{"compound": "Sr3Sc2TiO9", "space_group": "P-3m1, trigonal", "method": "DFT (PBEsol)", "E_form [eV per atom]": -2.98}
{"compound": "Pt7Pd", "space_group": "Fm-3m", "system": "+1.5% biaxial strain in the (001) plane", "method": "TM", "volume per atom [Å3/atom]": 15.1}
{"compound": "Pt2Si3", "space_group": "P63/mmc", "system": "+1% uniaxial strain along [11-20]", "method": "DFT (r2SCAN)", "volume per atom [Å3/atom]": 15.9}
{"compound": "Sn2P3O10", "space_group": "Cm, monoclinic", "system": "same cell size and shape as Pb2P3O10", "method": "BEEF-vdW", "remark": "doubtful: the average over energy may be far from the value at the Fermi level itself, and can even change the other way", "near-Fermi-level density of states (DOS, window half-width ≈ 0.4 eV) [states/eV per atom]": 0.231}
{"compound": "MgLuCu2", "space_group": "Amm2, orthorhombic", "method": "DFT (r2SCAN)", "volume per atom [Å3/atom]": 18.3}
{"compound": "Fe5Al3", "space_group": "Cmmm", "system": "-1.5% uniaxial strain along [001]", "method": "MEAM (force field)", "volume per atom [Å3/atom]": 12.1}
{"compound": "CdHgZn2Te4", "space_group": "Pmm2, orthorhombic", "system": "Pm chemical order, 62% hetero-pairs", "method": "Stillinger-Weber (force field)", "total energy with respect to the Pm configuration with 46% unlike-atom pairs [meV/atom]": 1.217}
{"compound": "Hf3Sc3Ru4Ir2", "space_group": "P4/mmm, tetragonal", "method": "DFT (r2SCAN)", "near-Fermi-level density of states (DOS, window half-width ≈ 0.4 eV) [states/eV per atom]": 0.264}
{"compound": "Sn2Te3", "space_group": "R-3m", "method": "PET-OMat-S (machine-learned potential)", "remark": "doubtful: it includes the strain energy of another functional's geometry", "E_form [eV per atom]": -0.17}
{"compound": "Ge8SiC7", "space_group": "P3m1, trigonal", "system": "biaxially strained by +1.6% in the (0001) plane, cell otherwise fixed", "method": "GFN1-xTB (tight binding)", "remark": "doubtful: it relaxed to a cell whose proportions differ from the given one's by over 8%", "near-Fermi-level density of states (DOS, window half-width ≈ 0.4 eV) [states/eV per atom]": 0.257, "energy relative to the unstrained structure [meV/atom]": 7.100, "direction-averaged in-plane stress σ_ip (positive for tension) [GPa]": 4.907}
{"compound": "TiFe2Sn", "space_group": "P4/mmm, tetragonal", "method": "DFT (r2SCAN)", "volume per atom [Å3/atom]": 13.5, "measured": "TiFe2Sn (Fm-3m): volume 13.96 Å³/atom (diffraction)"}
{"compound": "HfV6P4", "space_group": "P-6m2, hexagonal", "method": "DFT (PBEsol)", "remark": "without LO-TO splitting", "top zone-centre optical mode [cm^-1]": 507}
{"compound": "Ca2Ti2As2OCl2", "space_group": "I4/mmm", "system": "-1.5% biaxial strain in the (001) plane", "method": "DFT (PBEsol)", "relative change in the (001) interplanar spacing [%]": 1.066}
{"compound": "Ag2Sb2MnSe6", "space_group": "C2, monoclinic", "system": "C2 chemical order, 44% hetero-pairs", "method": "MACE-MPA-0 (machine-learned potential)", "shear sound speed (polycrystalline) [km/s]": 1.525, "Debye temperature from elastic constants [K]": 174.9}
{"compound": "C10H4N2S2", "space_group": "P-1, triclinic", "system": "+1% (010) biaxial strain", "method": "MS2", "theoretical E_g (direct) [eV]": 2.360}
{"compound": "C2H6N10O2", "space_group": "P-1", "system": "at 1.5 GPa", "method": "GLLB-SC", "remark": "doubtful", "m_e* [m_e]": 3.60}